Simulation summary

compound; space group; case; theory; remark; result; measured
NiWSi; Pnma, no. 62; (001)-oriented surface, 13.9 Å film; r2SCAN meta-GGA; -; surface energy 2.78 J/m2; -
chalcopyrite CdGeAs2; I-42d; N substituting for As, 1 in 16; HSE06 hybrid DFT; -; "computed widest gap near the Fermi level 0.376 eV; computed gap between filled and empty levels 0.376 eV"; undoped CdGeAs2 (chalcopyrite, I-42d): band gap = 0.53 eV (298 K)
K₂SBr₅Cl; I4mm, no. 107; -; WC; -; mean electron effective mass 0.32 m_e; -
ZnCuPd₃; Cmcm, no. 63; -; HISS; -; computed band gap 0.00 eV; -
In₃Hf₅; P4/mmm, no. 123; -; BLYP; -; density of states within about 0.2 eV of the Fermi level 0.922 states/eV per atom; -
CdZn₂Au₆Mg₃Ba₃; C2, no. 5; -; SG4; doubtful: it includes the strain energy of another functional's geometry; energy of mixing from BaMgAu2Zn and BaMgAu2Cd in the C2 structure 4.609 meV/atom; -
ScYO₃; R3, no. 146; neutral point defect V(O) (site 2 of 2), 30-atom cell; r²SCAN+D3(BJ)-ATM; -; "computed widest gap near the Fermi level 3.045 eV; computed gap between filled and empty levels 1.078 eV"; ScYO3 (amorphous): band gap = 6.0 eV (film)
Rh₄RuHf₅; -; (110)-oriented slab, about 9 Å thick; HISS; -; computed band gap 0.00 eV; -
Fe2Co3Ni4; C2/m; Pd substituting for Ni (next to 5 Co, 2 Fe and 5 Ni), 1 in 16; HISS; -; "density of states within about 0.4 eV of the Fermi level 0.243 states/eV per atom; spin polarisation near the Fermi level -27.06 %; net spin moment of the cell 59.74 μB; largest spin moment on one atom 3.365 μB"; -
Nb3Rh; Pm-3n; Cu substituting for Rh, 1 in 8; MS0; -; density of states within about 0.4 eV of the Fermi level 0.859 states/eV per atom; -
Mg14SiSb; P-6m2; neutral N interstitial, 32-atom cell; vdW-DF-cx; -; density of states within about 0.4 eV of the Fermi level 0.356 states/eV per atom; -
Fe₃RuTi₄; P4/mmm, no. 123; -; r²SCAN+rVV10; -; density of states within about 0.2 eV of the Fermi level 0.221 states/eV per atom; -
NiFe₂B; Pnma, no. 62; (100)-oriented surface, 7.9 Å film; PET-OMat-S (machine-learned potential); -; surface energy 3.00 J/m2; -
Ge₂Si₅; Cm, no. 8; -; r2SCAN meta-GGA; -; "lattice constant a 6.736 Å; lattice constant b 3.889 Å; lattice constant c 22.33 Å"; -
Sr2InSbO6; P21/c; Cl substituting for O (site 3 of 3), 1 in 24; DFT (PBEsol); -; substitution energy 3.11 eV; -
MnCuTe₂; P4̄m2, no. 115; neutral point defect Cu(Mn), 32-atom cell, from the pure elements; MACE-MPA-0 (machine-learned potential); -; formation energy 0.41 eV; -
Nb₂Cu₃O₈; P1̄, no. 2; -; HSE06 hybrid DFT; not the ground state; "computed gap between filled and empty levels 2.930 eV; largest spin moment on one atom 0.761 μB"; ordered moment = 0.89 μB (triclinic, polar helicoidal magnetic phase, powder, for Cu, 1.6 K)
LuB₂C; Pbam, no. 55; point defect S(C), 1 in 8; r²SCAN+SOC; doubtful: it includes the strain energy of another functional's geometry; substitution energy 2.00 eV; -
Ga9NAs8; P31m; neutral As interstitial, 36-atom cell; M05; -; "computed widest gap near the Fermi level 1.509 eV; computed gap between filled and empty levels 1.509 eV; net spin moment of the cell 1 μB; largest spin moment on one atom 0.312 μB"; -
InRu₃Zr₂; P4/mmm, no. 123; neutral point defect V(Zr), 24-atom cell; HSE06 hybrid DFT; -; density of states within about 0.4 eV of the Fermi level 0.424 states/eV per atom; -
RuB₂; Pmmn, no. 59; (110)-oriented surface, 4.9 Å film; DFT (PBEsol); -; work function 5.36 eV; -
rhombohedral NbLiO₃; R3c, no. 161; point defect Hf(Li), 1 in 8; DFT (PBEsol); doubtful: the cell isn't fully relaxed; "net spin moment of the cell 0.249 μB; largest spin moment on one atom 0.021 μB"; -
Ga₄HgAs₄S; R3m, no. 160; (112̄0)-oriented surface, 6.0 Å film; HSEsol; -; computed band gap 1.19 eV; -
Zn₄STe₃; P1, no. 1; -; vdW-DF-cx; -; "computed widest gap near the Fermi level 0.746 eV; computed gap between filled and empty levels 0.746 eV"; -
V3N5; Cmcm; -; DFT (PBEsol); -; volume 10.3 Å³/atom; -
RbHI₂; I4/mcm, no. 140; -; r²SCAN-L; -; mean electron effective mass 0.78 m_e; -
Cr₅Ta₃N₄; P4mm, no. 99; -; PBEsol+DMFT; -; "largest lasting moment of a d shell in the paramagnet 2.353 μB; largest instantaneous moment of a d shell 2.845 μB"; -
Ti3CoAl8; P2/m; neutral Ti vacancy (next to 12 Al), 24-atom cell; r2SCAN meta-GGA; -; density of states within about 0.4 eV of the Fermi level 0.521 states/eV per atom; -
NaBS₂; R3̄c, no. 167; point defect Pb(Na), 8.33% Pb; HSE06 hybrid DFT; -; "computed widest gap near the Fermi level 2.901 eV; net spin moment of the cell 1 μB; largest spin moment on one atom 0.080 μB"; -
MoW₃S₇Se; Pm, no. 6; -; PET-OMat-S+D3(BJ) (machine-learned potential); -; volume 17.9 Å³/atom; -
Sn₂Ni₄Sr; I4/mcm, no. 140; (101)-oriented surface, 8.2 Å film; DFT (PBEsol); -; density of states within about 0.2 eV of the Fermi level 0.763 states/eV per atom; -
ZrCuGe; I4/mmm; Si substituting for Ge, 1 in 10; r2SCAN meta-GGA; -; substitution energy -0.17 eV; -